r2SCAN+D3(BJ) predicts that calcium substituting for gallium in gallium monosulfide (GaS) [R-3m, No. 166] (sublattice concentration 1/14) has a lattice parameter a of 3.647 angstrom, a unit cell dimension c of 24.21 angstrom, a mean distance between the dopant and its 4 nearest neighbours of 2.633 angstrom and a per-atom volume change ΔV/V_0 of 7.663 %. PBEsol predicts that Ti substituting for Sr in SrHfO3 [Pnma] (1 in 8) has a computed width of the largest electronic gap close to E_F of 3.375 eV and a computed HOMO-LUMO gap of 0.298 eV. In experiments on SrHfO3 (Pnma), the band gap is 6.1 eV (film, spectroscopic ellipsometry). vdW-DF-cx predicts that a neutral indium-on-phosphorus antisite defect (next to 2 Al and 2 In) in In2Al2N3P [Pm, No. 6] (32-atom cell, chemical potentials of the pure elements) (remark: doubtful: it includes the strain energy of another functional's geometry) has a ΔE_f of 2.4 eV. r2SCAN+rVV10 predicts that Ti2NbCu12 [I4/m] (remark: doubtful: it includes the strain energy of another functional's geometry) has a ΔH_f of 0.0 eV per atom.